Simulation summary

formula  space group  system  theory  remark  result  observed
SiCl4  I-43m  at 0.5 GPa  HSE06+D3  -  electron band mass 0.62 m0  -
Te  P41  -  LDA  -  volume per atom 30.6 Å³ per atom  Te (P3121): volume 34.00 Å³/atom (diffraction)
CsKUBr6  F-43m  -  LDA+U  -  largest on-site spin moment 1.961 Bohr magnetons  -
C6H8O5  P2/c  at 3 GPa  RS-DDH  -  theoretical bandgap 5.00 eV  -
V2RuNi2Si4  P3m1  -  GGA-PBEsol  -  ρ 5.721 g cm⁻³; mean nearest-neighbor separation 2.365 angstrom; unit-cell parameter a 3.789 angstrom; cell length c 10.10 angstrom; average Ru-site bond length (8 nearest neighbors) 2.451 angstrom  -
YNb2Ru3  P4/mmm  -  PBEsol+DMFT  -  largest lasting magnetic moment of any d shell in the paramagnetic regime 0.135 Bohr magnetons; largest instantaneous d-electron local moment 1.705 Bohr magnetons; quasi-particle mass in units of the bare band mass 1.147  -
Ga4Al4N5As3  P3m1  -  GGA-PBEsol  -  volume per atom 14.5 Å³ per atom  -
Ni3Ag3Sn2  P4mm  -  r²SCAN  -  volume per atom 15.6 Å³ per atom  -
Pb3Si13  R3m  -1.5% uniaxial strain along [0001]  r²SCAN  -  ⟨ε_⊥⟩ 0.297 %  -
CoCu  Pm-3m  -  GGA-PBEsol  -  net spin moment 0.73 μB per atom  -
NiFe  P42/mmc  started as P42/mmc  SevenNet-l3i5 (machine-learned potential)  -  volume per atom 11.2 Å³ per atom  NiFe (P4/mmm): volume 11.49 Å³/atom (diffraction)
K2O  R-3m  -  LDA  doubtful: it relaxed to a cell whose proportions differ from the given one's by over 8%  ΔH_f -1.24 eV/atom  K2O (Fm-3m): formation enthalpy -361.5 kJ/mol (constant-enthalpy free-energy fit from 298 K)
MgNi2B2  I4/mmm  -  RPA@PBEsol  doubtful: it includes the strain energy of another functional's geometry  ΔH_f -0.21 eV/atom  -
Li6Cu2In  Immm  -  GGA-PBEsol  -  volume per atom 15.1 Å³ per atom  -
In2Se  P-3m1  -  optPBE-vdW  -  bulk modulus 20 GPa  -
SrZnGe2O6  R-3  -  PBEsol+D3  -  electron band mass 0.36 m0  -
ordered ZnSe0.125Te0.875  Pmm2  +1.2% shear strain between [100] and [001]  Stillinger-Weber (force field)  -  strain energy per atom 0.326 meV per atom; shear stress 0.314 GPa  -
ordered Ga0.5Al0.5Sb  Cm  -  GGA-PBEsol  -  electron band mass 0.07 m0  -
Sb2Te3  R-3c  -2% uniaxial strain along [1-100]  LDA  -  theoretical direct band gap 0.492 eV  -
FeGa2  P4/mmm  -  optB88-vdW  not the ground state; doubtful  volume per atom 15.4 Å³ per atom  -
Ba2NiAg3Si2  P3m1  at 2 GPa  HSE  -  theoretical bandgap 0.00 eV  -
Nb4InSnC2  P-6m2  -  GGA-PBEsol  -  elastic modulus C33 271.4 GPa; elastic modulus C44 109.8 GPa; Poisson's ratio from the Hill-averaged bulk and shear moduli 0.269; v_L (polycrystal) 5.941 km s⁻¹; v_t (polycrystal) 3.338 km s⁻¹; Debye temperature Θ_D from the average sound velocity 443.4 K  -
Hf7P3  P63mc  -  PET-OMat-S (machine-learned potential)  without LO-TO splitting  highest-frequency Γ mode without LO–TO splitting 370 1/cm  -
Sc4Au3Cu  P4/mmm  +1.5% biaxial strain in the (001) plane, other dimensions held  r²SCAN  -  theoretical bandgap 0.00 eV  -